DFT results

C$_4$H$_{12}$F$_4$O$_2$S$_2$Pb$_2$ (P$\bar{1}$, #2), pressure: 4.5 GPa by r2SCAN+rVV10 -> volume 9 Å³/atom
RuHf$_4$N$_4$ (I4/m, #87) by DFT-PBEsol -> volume 12 Å³/atom
KCsSb$_3$ (Fmmm, #69) by PET-MAD-S 1.6 (machine-learned potential) -> volume 45 Å³/atom
cubic GeTe (Fm$\bar{3}$m, #225) by DFT (LDA) -> volume 26 Å³/atom [measured: volume = 27.27 Å³/atom (diffraction)]
Ni$_5$PtPdCo$_2$ (P1, #1) by EAM (force field) -> volume 12 Å³/atom
Heusler SnFe$_2$Ti (Fm$\bar{3}$m, #225) by SG4 -> volume 13 Å³/atom [measured: volume = 13.96 Å³/atom (diffraction)]
Ni$_4$LaSb$_2$ (R$\bar{3}$m, #166) by DFT-r2SCAN -> volume 18 Å³/atom
InMgPd$_8$Pt$_2$Ge$_2$ (I4/mmm, #139), ε$_{biax}$ = +2.4% in the (001) plane by DFT-r2SCAN -> volume 16 Å³/atom
Cd$_3$Zn$_2$S$_3$Se$_2$ (R3m, #160) by PET-OMat-S (machine-learned potential) -> volume 25 Å³/atom
ZrScCu (P4/nmm) by SevenNet-l3i5 (machine-learned potential) -> volume 20 Å³/atom
CO2 (Pbcn) by PET-OMAD-S+D3(BJ) (machine-learned potential) -> volume 15 Å³/atom [measured: CO2 (Pa-3): volume = 14.82 Å³/atom (150 K, diffraction)]
BiSn$_2$Cu$_6$Sb (P$\bar{6}$m2, #187) by DFT (LDA) -> volume 17 Å³/atom
PbInAu$_4$Ag$_2$Mg$_4$ (P2/m, #10) by DFT-HSE06 -> volume 19 Å³/atom
Cd$_4$Hg$_2$S$_3$Se$_3$ (P3m1, #156), pressure: 3 GPa by DFT-HSE06 -> volume 26 Å³/atom
double perovskite NbYBa$_2$O$_6$ by DFT-PBEsol -> volume 15 Å³/atom [measured: volume = 14.99 Å³/atom (diffraction)]
In$_6$AgBa (P4/mmm, #123) by DFT-PBEsol -> volume 27 Å³/atom
Hf3ZrIn2C2 (P-6m2) by DFT-PBEsol -> volume 17 Å³/atom
GeSiO$_4$ (Cc, #9) by DFT-PBEsol -> volume 19 Å³/atom
PbGeAs$_2$ (I$\bar{4}$2d, #122) by WC -> volume 26 Å³/atom
Co$_8$RhPt (P4/m, #83), ε$_{biax}$ = +3% in the (001) plane by SevenNet-l3i5 (machine-learned potential) -> volume 12 Å³/atom
TaW3Ni2 (Cmmm) by MACE-MPA-0 (machine-learned potential) -> volume 15 Å³/atom
AlCa$_2$O$_4$ (I4/mmm, #139) by SevenNet-l3i5 (machine-learned potential) -> volume 12 Å³/atom
IrPtNi3Al5 (P4mm) by SevenNet-l3i5 (machine-learned potential) -> volume 13 Å³/atom
ZrSiSe (P4/nmm, #129) by DFT-PBEsol -> volume 18 Å³/atom [measured: volume = 18.30 Å³/atom (diffraction)]
thiourea (CH$_4$N$_2$S) (Pnma, #62), pressure: 8 GPa by rVV10 -> volume 8 Å³/atom [measured: CH4N2S (Pnma) at ambient pressure: volume = 11.27 Å³/atom (diffraction)]
Sn$_2$ZnNi$_9$ (P4/mmm, #123) by SevenNet-0 (machine-learned potential) -> volume 12 Å³/atom
Sr2Cu2MgO2Se2 (I4/mmm), at 4 GPa by DFT-r2SCAN -> volume 16 Å³/atom
Sc3InGaN5 (Imm2), -3% biaxial strain in the (001) plane by DFT-HSE06 -> volume 11 Å³/atom
GaAl$_4$N$_4$As (I$\bar{4}$m2, #119) by PET-MAD-S 1.6 (machine-learned potential) -> volume 12 Å³/atom
GaInZn$_2$MgO$_6$ (Pm, #6), ε$_{biax}$ = +0.5% in the (001) plane by DFT-r2SCAN -> volume 12 Å³/atom
Pd$_2$PtCa (P4/mmm, #123) by DFT-r2SCAN -> volume 17 Å³/atom
MgTa2Pt4Zn (R-3m) by r2SCAN+SOC -> volume 16 Å³/atom